DFT results

Calculations on B-Nb2O5 in C2/c with PBE+D3(BJ) yield an a-axis length of 12.82 Å, a lattice parameter b of 4.894 Å, a unit-cell edge length c of 5.577 Å, a density of 5.213 g/cc and a conventional unit-cell parameter β of 104.6 degrees. When Nb2O5 (C2/c) is measured, a = 12.73 Å (crystal structure determination, on the paper's own axes) and the density is 5.29 g/cm³ (B, X-ray).

Calculations on orthorhombic CaVO3 in Pnma with PBE+U yield an a-axis length of 5.467 Å, a lattice parameter b of 7.742 Å and a unit-cell edge length c of 5.315 Å. Experiment gives CaVO3 (Pnma) b = 7.521 Å (on the paper's own axes).

Calculations on tetragonal Fe1 Ga8 Tb2 in P4/mmm with PBE yield an a-axis length of 4.250 Å and a unit-cell edge length c of 11.22 Å.

Calculations on PtNiCu3 in R3m (+1% biaxial strain in the (0001) plane) with PBEsol yield an a-axis length of 2.635 Å, a unit-cell edge length c of 30.62 Å, a density of 12.02 g/cc, an avg. NN distance r_NN of 2.507 Å, a smallest first-neighbour distance of platinum of 2.620 Å and a longest Pt–X distance (X = first-shell neighbor) of 2.652 Å.

Calculations on hexagonal Mg2 Ni1 in P6_222 (pressurized to 20 GPa) with PBE yield an a-axis length of 4.860 Å, a unit-cell edge length c of 12.35 Å, a density of 4.231 g/cc, an avg. NN distance r_NN of 2.481 Å and a shortest interatomic distance involving Ni of 2.430 Å. As measured, Mg2 Ni1 (Mg2 Ni1 type, P6222) at ambient pressure has a density of 3.46 g/cm³.

Calculations on Ge2Ga2Te5 in P-3m1 with rev-vdW-DF2 yield an a-axis length of 4.123 Å, a unit-cell edge length c of 16.68 Å, a density of 6.237 g/cc and an avg. NN distance r_NN of 2.839 Å.

With PBEsol, we obtain for Cs2GeF6 in Fm-3m an a-axis length of 8.946 Å, a density of 4.197 g/cc and an avg. NN distance r_NN of 2.125 Å. Measurements on it find a = 9.021 Å (299 K, powder X-ray diffractometer) and a density of 4.1 g/cm³ (I1_1).

With PBEsol, we obtain for H2CdGeO4 in Pm an a-axis length of 4.565 Å, a lattice parameter b of 3.036 Å, a unit-cell edge length c of 5.135 Å, a density of 5.863 g/cc, an avg. NN distance r_NN of 1.401 Å and a conventional unit-cell parameter β of 92.53 degrees.

Calculations on rhombohedral ordered Mg0.5Zn0.5SnO3 in R3 with PBEsol yield an a-axis length of 5.291 Å, a unit-cell edge length c of 14.09 Å, a density of 6.168 g/cc, an avg. NN distance r_NN of 2.036 Å, a smallest first-neighbour distance of zinc of 2.031 Å and a longest Zn–X distance (X = first-shell neighbor) of 2.031 Å.

Calculations on monoclinic ordered W0.5Mo0.5Ge0.5Si1.5 in Cm with r2SCAN yield an a-axis length of 8.534 Å, a lattice parameter b of 3.239 Å, a unit-cell edge length c of 6.480 Å, a density of 8.749 g/cc, an avg. NN distance r_NN of 2.597 Å and a conventional unit-cell parameter β of 112.2 degrees.

With r2SCAN, we obtain for rhombohedral ordered RuGe0.25Si0.75 in R3 an a-axis length of 6.685 Å, a unit-cell edge length c of 8.293 Å, a density of 8.710 g/cc, an avg. NN distance r_NN of 2.397 Å, a smallest first-neighbour distance of germanium of 2.424 Å and a longest Ge–X distance (X = first-shell neighbor) of 2.963 Å.

With r2SCAN, we obtain for monoclinic ordered PbSn4Se2.5Te2.5 in Cm (-1.6% equibiaxial strain in (001)) an a-axis length of 31.49 Å, a lattice parameter b of 4.322 Å, a unit-cell edge length c of 9.085 Å, a density of 6.520 g/cc, an avg. NN distance r_NN of 2.939 Å and a smallest first-neighbour distance of selenium of 2.827 Å.